Computed values

Crystal  Symmetry  System  Theory  Remark  Result  lab value
InBi  P4/nmm  +2.4% biaxial strain in (001), no Poisson relaxation  r²SCAN  doubtful: it relaxed to a cell whose proportions differ from the given one's by over 8%  lowest optical phonon at the zone centre (negative if imaginary) 37.45 cm⁻¹  -
ZnLuGaSe2STe  P1  -  TASK  -  electron effective mass 1.00 m_e  -
TiAu5  Cmmm  at p = 5 GPa  HSEsol  -  density of states within about 0.2 eV of the Fermi level 0.338 states/eV per atom; spin polarisation near the Fermi level 7.57 %; largest spin moment on one atom 0.894 μB  -
Zr3Pt6Fe2Co  C2/m  -  PBEsol  -  formation energy -0.76 eV/atom  -
ordered In0.5Ga0.5N  R3m  +1% (0001) biaxial strain  r²SCAN  -  lattice constant a 3.393 Å; lattice constant c 16.50 Å; density 6.437 g/cm³; mean distance to the nearest neighbour 2.004 Å; shortest distance from Ga to its first shell of neighbours 1.926 Å; longest distance from Ga to its first shell of neighbours 2.046 Å  -
Ag2InSn3  Fmm2  -  TPSS  -  theoretical band gap 0.00 eV  -
Li2PbGeSe4  I-42m  -  PET-OMat-S (machine-learned potential)  -  volume 24.6 Å³/atom  -
NaO  P-62m  -  PBEsol  -  volume 12.3 Å³/atom  volume = 12.40 Å³/atom (diffraction)
SnMoS4  Cm  +4.5% biaxial strain in (100), no Poisson relaxation  rVV10  -  mean distance to the nearest neighbour 2.475 Å; shortest distance from Mo to its first shell of neighbours 2.336 Å; longest distance from Mo to its first shell of neighbours 2.557 Å  -
BSi2As  I-42d  +0.75% biaxial strain in the (001) plane  SOGGA  -  volume 16.2 Å³/atom  -
stannite Ag2ZnGeSe4  -  -  r²SCAN  without LO-TO splitting  highest zone-center phonon 271 cm-1  -
Li2TlBiBr6  R-3  -  PET-OMat-S (machine-learned potential)  -  volume 34.8 Å³/atom  -
Fe5Ir  C2/m  -  r²SCAN  without LO-TO splitting  highest zone-center phonon 323 cm-1  -
ordered Ba0.5Sr0.5Cl2  P4/nmm  2:2 superlattice  LDA  doubtful  hole mass (harmonic mean over directions) 0.999 m_e  -
Li7TaO6  R3  +2.4% biaxial strain in the (0001) plane  HISS  -  theoretical smallest direct gap 7.104 eV  -
LuScO2S  P4mm  -  PBEsol  -  shear modulus (Hill average) 33.33 GPa; Young's modulus (Hill average) 90.66 GPa; elastic constant C11 199.0 GPa; elastic constant C12 64.90 GPa; elastic constant C13 70.01 GPa  -
V4GaGe  P4/mmm  -1% (001) biaxial strain  r²SCAN  -  lowest optical phonon at the zone centre (negative if imaginary) 136.8 cm⁻¹  -
LaYSc2Sb2  Imma  -  SevenNet-l3i5 (machine-learned potential)  -  transverse speed of sound in a polycrystal 2.103 km/s; elastic Debye temperature 232.9 K  -
Si3CN4  Pm  -  HISS  -  theoretical band gap 2.56 eV  -
TaMoCo4  F-43m  -  r2SCAN+rVV10  doubtful: a missing or small moment may come from starting with too little spin, or none  formation energy 0.07 eV/atom  -
ordered Sn0.6Ge0.4S2  P-3m1  -  r2SCAN+rVV10  -  lowest optical phonon at the zone centre (negative if imaginary) 15.82 cm⁻¹  -
spinel ZnGa2O4  Fd-3m  -1.5% uniaxial strain along [111], other dimensions held  r²SCAN  -  static dielectric constant 10.2  unstrained ZnGa2O4 (Fd-3m): static permittivity = 11.3 (single crystal, capacitance)
CoMn2Ni  P4/mmm  -  LDA  not the ground state; doubtful  formation energy 0.01 eV/atom  -
Be3MgSeTe3  R3m  -0.8% uniaxial strain parallel to [0001]  PBEsol  -  lowest optical phonon at the zone centre (negative if imaginary) 34.12 cm⁻¹  -